We ran DFT-r2SCAN on delta-Ni2Al3 in P-3m1 and found that its magnetic moment per atom is 0.00 Bohr magnetons per atom. We ran Boltzmann equation in r2SCAN on SrGe2O5 in Cmce and found that its ratio of coherence conductivity κ_c to total lattice thermal conductivity κ_L at room temperature (BTE with the r2SCAN functional) is 15.22 %, its κ_ph anisotropy ratio (max/min, 300 K, r2SCAN-BTE) is 2.77, its smallest principal value of the lattice thermal conductivity tensor at room temperature calculated with the r²SCAN functional is 1.71 W/(m K), its average phonon linewidth-to-frequency ratio at room temperature from the Boltzmann transport equation with r2SCAN is 2.65 % and its average lattice thermal conductivity at room temperature from the Boltzmann transport equation with r2SCAN is 3.07 W/(m K). We ran isotropic Eliashberg theory in r2SCAN on LaCoSi3 in I4mm and found that its isotropic Eliashberg T_c (r2SCAN) is 0.4 K. When Sn5SbTe4 in I4/mmm is calculated with r2SCAN+rVV10, the magnetic moment per atom is 0.00 Bohr magnetons per atom. When NaSrP in P-62m (temperature: 300, bands: hse06, carriers: electrons, doping: 19) is calculated with AMSET (r2SCAN's bands fitted to HSE06's, without spin-orbit coupling), the thermoelectric power from AMSET for 10¹⁹ electrons/cm³ at room temperature is -115 μV K⁻¹, the maximum n-type power factor at room temperature (AMSET) is 3.4 μW/(cm K²), the (S²σ)_max along the best-performing axis (n-type, T = 300 K, AMSET) is 6.6 μW/(cm K²), the thermoelectric power factor (PF) anisotropy ratio, best/worst axis, with electron doping optimised for the best axis (AMSET, T = 300 K) is 3.9 and the maximum n-type thermoelectric figure of merit at room temperature for an assumed κ_L is 0.09. We ran DFT-r2SCAN on SrAu2O4 in I41/a and found that its calculated density is 9.22 g cm⁻³, its E_hull (compound itself excluded from the hull) is -220 meV/atom and its atomization energy per atom is 4.10 eV per atom. We ran DFT-r2SCAN on HfTi2N3 in P-3m1 and found that its ΔE_f is -1.90 eV per atom. When Pt4Si in P4/nmm is calculated with DFT-r2SCAN, the avg. imaginary dielectric constant from band-to-band transitions (800–2500 nm) is 44.9, the spectrally averaged (700–1350 nm) volume-normalised absorption of a small nanosphere in water is 4.3 μm² per μm³ and the spectrally averaged (400–700 nm) volume-normalised absorption of a small nanosphere in water is 16.5 μm² per μm³. We ran r2SCAN+D4 on Sc2GeCl2 in R-3m and found that its magnetic moment per atom is 0.00 Bohr magnetons per atom. When Ba2LaCu2NbO8 in Ima2 is calculated with r2SCAN+U, the shear modulus is 68 GPa and the Young's modulus E is 174 GPa. We ran AMSET without the carriers' screening of phonons (r2SCAN's bands fitted to HSE06's, with spin-orbit coupling) on Cu2CdO4 in I41/a and found that its fraction of hole scattering due to polar phonons in the pure crystal at room temperature is 99 %, its thermoelectric power factor (PF) anisotropy ratio, best/worst axis, with hole doping optimized for the best axis (AMSET, T = 300 K) is 2.2, its maximum p-type power factor along the best axis at room temperature from AMSET is 9.4 μW/(cm K²), its AMSET electrical conductivity at room temperature for a hole concentration of 10¹⁹ cm⁻³ is 7 S/cm and its hole drift mobility μ computed using AMSET at a carrier density of 10¹⁹ cm⁻³ and 300 K is 5 cm2/V·s. When Li2MgSi(111) in P-43m is calculated with DFT-r2SCAN (remark: may be polar), the surface energy σ is 0.76 J m-2. When aluminium tantalate (AlTaO4) in Pbcn is calculated with DFT-r2SCAN, the lattice thermal conductivity along the a axis at room temperature from the Boltzmann transport equation with r2SCAN is 14.12 W/(m K), the b-axis lattice thermal conductivity at room temperature from the Boltzmann transport equation with r2SCAN is 6.91 W/(m K), the c-axis phonon thermal conductivity κ_ph at room temperature (Boltzmann transport equation, r²SCAN meta-GGA) is 12.59 W/(m K), the mean free path above which phonons carry half of the heat at room temperature (Boltzmann transport, r²SCAN) is 47.6 nm, the direction-averaged phonon thermal conductivity of the isotopically pure crystal at room temperature from the Boltzmann transport equation with r2SCAN is 11.26 W/(m K) and the four-phonon (4ph) share of scattering among the phonons responsible for heat transport at room temperature from the Peierls–Boltzmann equation in r2SCAN is 4.4 %. In the lab, AlTaO4 (C2/m) shows a thermal conductivity of 3.9 W/(m K) (polycrystal, 94.5% dense, 298 K, laser flash with DSC heat capacity). When BeCdSn2P4 in I-4 is calculated with r2SCAN+rVV10, the calculated density is 4.49 g cm⁻³, the E_hull (compound itself excluded from the hull) is 24 meV/atom and the atomization energy per atom is 3.50 eV per atom. When Ti2Ge3 in Cmce is calculated with DFT-r2SCAN, the √⟨v_F²⟩ is 2.97 10⁵ m/s, the a-axis plasma frequency is 2.49 eV, the ω_p,b is 1.62 eV and the Drude plasma frequency for E ∥ c is 2.98 eV. We ran DFT-r2SCAN on Nd2GeO5 in P21/c and found that its ΔE_f is -3.07 eV per atom.